Simulation summary

HgP2 [P43212]
functional: PBEsol
ΔHf: 0.00 eV per atom

orthorhombic Mo4Ti [Fmmm]
functional: PBE
DOS within ~0.2 eV of EF: 0.825 states/eV per atom

trigonal Al3As2P [P3m1]
functional: LDA
elastic stiffness coefficient c13: 42.85 GPa
elastic stiffness coefficient c33: 155.5 GPa
elastic stiffness coefficient c44: 37.92 GPa
isotropic Poisson ratio (VRH): 0.273
calculated Vickers hardness (empirical relation): 6.507 GPa
vL (polycrystal): 6.410 km/s

monoclinic TaBiS2Se2 [Cm], +1.5% uniaxial strain along [010]
functional: PBE
DOS within ~0.2 eV of EF: 0.257 states/eV per atom

tetragonal MgSnS2 [P4mm]
functional: rev-vdW-DF2
mean atomic volume: 24.4 Å³ per atom

tetragonal TiSiC2 [P-4m2]
functional: MACE-MPA-0 (machine-learned potential)
mean atomic volume: 11.6 Å³ per atom

rhombohedral Co3PtSi4 [R3]
functional: GFN1-xTB (tight binding)
bulk modulus K: 146 GPa

rhombohedral NiCo2RuSi4 [R-3m]
functional: PBEsol
DOS within ~0.2 eV of EF: 0.391 states/eV per atom

hexagonal VTaBe2C2 [P-6m2]
functional: MACE-MPA-0 (machine-learned potential)
elastic stiffness coefficient c44: 234.7 GPa
isotropic Poisson ratio (VRH): 0.211
vL (polycrystal): 8.110 km/s
isotropic aggregate VS: 4.910 km/s
Debye temperature from elastic wave velocities: 792.2 K

δ-CsPbI3 [Pnma]
functional: PBEsol
remark: doubtful
structural energy difference relative to the Pm-3m form: -52.70 meV per atom

rhombohedral tin monotelluride
functional: PBEsol
bulk modulus K: 49 GPa
measured: SnTe (Fm-3m): bulk modulus = 37.8 GPa (isotropic average of measured elastic constants)

cubic GaAgK2F6 [Fm-3m], on the lattice of K2AgInF6
functional: PBEsol
remark: doubtful
calculated bandgap energy: 2.22 eV

hexagonal disodium sulfide [P63/mmc]
functional: PBE
me*: 0.24 m_e

LaYO3 [P-3m1], -0.8% biaxial strain in the (0001) plane
functional: LDA
directional harmonic mean hole mass ⟨1/mh*⟩⁻¹: 6.918 m_e
E_strain: 1.534 meV per atom
average in-plane stress (tensile positive): -2.228 GPa

GeGa4Te7 [P-3m1]
functional: r2SCAN+D3(BJ)
DOS within ~0.4 eV of EF: 0.393 states/eV per atom

tetragonal Zn3AuNi3Pt [P-4m2]
functional: PBEsol
remark: doubtful: it includes the strain energy of another functional's geometry
ΔHf: -0.21 eV per atom